Calculated properties

Crystal & Symmetry & System & Method & Calculated maximum bandgap in the neighbourhood of the Fermi energy [eV] & Calculated E_gap (HOMO-LUMO) [eV] & experiment \\
\hline
NaGe₃P₃ & Pmc2₁, orthorhombic & Na-site Li (LiNa), substitution level 1/4 & LDA & 0.833 & 0.833 & undoped NaGe3P3 (Pmc21): optical gap 2.06 eV (at an unstated temperature, by diffuse reflectance) \\